PBE+D3(BJ) predicts that rhombohedral CdCl2 (cadmium(II) chloride) [R-3m] (+2% uniaxial strain along [11-20]) has a lattice constant c of 17.35 Å, a crystallographic density Dx of 4.032 g/cm3, a mean distance to the closest neighbouring atom of 2.639 Å, a d_min(Cl–first shell) of 2.639 Å, a distance from Cl to its farthest first-shell neighbor of 2.671 Å and an average Poisson strain of -0.671 %. When unstrained CdCl2 (R-3m) is measured, a = 3.846, c = 17.479 Å and the density is 4.05 g/cm³ (given as relative density).